PET-MAD-S 1.6 (machine-learned potential) run on rhombohedral Au₅In (space group R32, #155) (remark: without LO-TO splitting) finished: ω_max(Γ) = 125 cm^-1
PBEsol run on tetragonal Cs₃AuI₂ (space group I4/mmm, #139) finished: Debye temperature from elastic wave velocities = 88.55 K
r²SCAN run on tetragonal NbVRu (space group I4mm, #107) finished: electronic DOS in a window of about ±0.2 eV centered on the Fermi energy = 0.785 states/eV per atom, mean magnitude of the group velocity on the Fermi surface = 4.190 10⁵ m/s
LDA run on rhombohedral MoPt₃ (space group R3̄m, #166) finished: electronic DOS in a window of about ±0.2 eV centered on the Fermi energy = 0.864 states/eV per atom, mean magnitude of the group velocity on the Fermi surface = 5.098 10⁵ m/s
HSEsol run on tetragonal YRu₂P₂ (space group I4/mmm, #139) finished: electronic DOS in a window of about ±0.2 eV centered on the Fermi energy = 0.266 states/eV per atom
PBEsol run on tetragonal Ru₂Pt (space group I4/mmm, #139) finished: e-ph resistivity at room temperature (I ∥ ab) = 6.451 uOhm cm, c-axis ρe-ph at room temperature = 12.62 uOhm cm, total EPC strength λ = 0.395, 300 K electron mean free path = 7.751 nm
HSEsol+SOC run on B19 MoIr (space group Pmma, #51) finished: volume = 14.3 Å^3/atom [experiment: volume 14.64 Å³/atom (diffraction)]
PET-OMAD-S (machine-learned potential) run on trigonal BaPb₂N₂ (space group P3̄m1, #164) finished: volume = 22.4 Å^3/atom
r²SCAN run on In4Al2PSb5 (space group P3m1) finished: unit-cell edge length a = 4.451 Å, c = 22.10 Å, crystal density = 5.048 g/cm3, average nearest-neighbor distance = 2.703 Å
r2SCAN+SOC run on Zr2C (space group P-3m1), on the lattice of Ta2C finished: electronic DOS in a window of about ±0.2 eV centered on the Fermi energy = 0.656 states/eV per atom, mean magnitude of the group velocity on the Fermi surface = 3.475 10⁵ m/s
PBEsol run on GaAlInB2N5 (space group Cm), -0.8% biaxial strain in the (001) plane finished: E_strain = 1.562 meV atom⁻¹, average in-plane stress (σxx + σyy)/2 (tensile > 0) = -3.368 GPa
MACE-MPA-0 (machine-learned potential) run on orthorhombic ZnYGaSn (space group Pmmm, #47) finished: ΔEf = -0.46 eV per atom
HISS run on tetragonal Ga₃BN₂P₂ (space group P4̄m2, #115), on the lattice of Al3BN2P2 finished: computed bandgap = 1.70 eV
PBEsol run on SrTi2C2 (space group I4/mmm) finished: electronic DOS in a window of about ±0.2 eV centered on the Fermi energy = 0.439 states/eV per atom, Voigt–Reuss–Hill shear modulus = 22.53 GPa, VRH-averaged elastic modulus E = 61.20 GPa, c11 = 178.0 GPa, c12 = 46.11 GPa, c13 = 18.67 GPa
r²SCAN run on tetragonal V₂Sn (space group I4/mmm, #139) (remark: without LO-TO splitting) finished: ω_max(Γ) = 266 cm^-1
LDA run on rhombohedral Au₃NbSeTe₃ (space group R3m, #160) finished: volume = 27.9 Å^3/atom
HISS run on orthorhombic Pb₃Si₂C₃ (space group Fmm2, #42) finished: electronic DOS in a window of about ±0.2 eV centered on the Fermi energy = 0.406 states/eV per atom
r2SCAN+D3(BJ)-ATM run on tetragonal Ti₅TaAu₂ (space group P4̄m2, #115) finished: ΔEf = -0.36 eV per atom
LDA run on monoclinic AuAsS₂ (space group Cm, #8) (remark: doubtful: it relaxed to a cell whose proportions differ from the given one's by over 8%) finished: volume = 20.6 Å^3/atom
rVV10 run on monoclinic Au₂N₂C₂SO (space group Pm, #6), on the lattice of Ag2N2C2SO finished: average nearest-neighbor distance = 1.464 Å, mean distance between the gold site and the 2 closest atoms = 2.051 Å
SevenNet-l3i5 (machine-learned potential) run on Ti4CuAl3 (space group P3m1) finished: c44 = 32.04 GPa, Voigt-Reuss-Hill Poisson ratio ν_VRH = 0.414, isotropic aggregate VP = 5.436 km/s, transverse elastic wave velocity in the polycrystal = 2.084 km/s, Debye temperature from elastic wave velocities = 277.4 K
PET-OMAD-S (machine-learned potential) run on orthorhombic W₂S₃Se (space group Imm2, #44) finished: volume = 18.5 Å^3/atom
LDA run on GaIn2SbTe6 (space group Pm) finished: volume = 28.9 Å^3/atom
PBEsol run on tetragonal Zr₅Hg (space group P4/mmm, #123) (remark: without LO-TO splitting) finished: ω_max(Γ) = 197 cm^-1